DFT results

Q: What does revPBE give for VMo2B6 (space group R-3m)?
A: The N(E) within ~0.4 eV of EF is 0.475 states/eV per atom.

Q: What does DFT (PBE) give for ordered Hf0.5Zr0.5N (space group No. 123)?
A: The N(E) within ~0.4 eV of EF is 0.311 states/eV per atom.

Q: What does DFT (PBE) give for Nb6SnSb (space group No. 200) (remark: doubtful)?
A: The N(E) within ~0.4 eV of EF is 0.840 states/eV per atom.

Q: What does DFT (PBE) give for niobium metal (space group No. 229)?
A: The N(E) within ~0.4 eV of EF is 1.351 states/eV per atom, the direction-averaged Drude plasma frequency is 9.405 eV and the ⟨ρλ⟩ (orientational average) is 3.844 10⁻¹⁶ Ω m².
As measured, Nb (Im-3m) has a plasma energy of 7.91 eV (from infrared Drude fit, optical) and a product of resistivity and mean free path of 3.7 10⁻¹⁶ Ω m² (the empirical constant of Goodman and Kuhn).

Task: estimate the r2SCAN meta-GGA result for geversite (platinum diantimonide).
Answer: N(E) within ~0.4 eV of EF 0.138 states/eV per atom

Task: estimate the DFT-LDA result for Au (space group Im-3m).
Answer: N(E) within ~0.4 eV of EF 0.303 states/eV per atom

Q: What does r2SCAN meta-GGA give for Nb2VB6 (space group No. 166)?
A: The N(E) within ~0.4 eV of EF is 0.388 states/eV per atom.

Task: estimate the WC result for Li (space group Im-3m) (started as I-43d).
Answer: N(E) within ~0.4 eV of EF 0.471 states/eV per atom and total energy with respect to the body-centered cubic phase 0.00 meV/atom

Q: What does r2SCAN meta-GGA give for bcc elemental rubidium?
A: The N(E) within ~0.4 eV of EF is 0.838 states/eV per atom.

Q: What does DFT (PBEsol) give for CaAg (space group No. 123)?
A: The N(E) within ~0.4 eV of EF is 0.662 states/eV per atom and the largest normal-mode wavenumber at the simulation cell's Brillouin-zone center is 191.9 1/cm.

Task: estimate the r2SCAN meta-GGA result for RhPt (space group P4/mmm).
Answer: N(E) within ~0.4 eV of EF 1.540 states/eV per atom

Q: What does r2SCAN meta-GGA give for Sc2CuAu (space group No. 123)?
A: The N(E) within ~0.4 eV of EF is 0.679 states/eV per atom.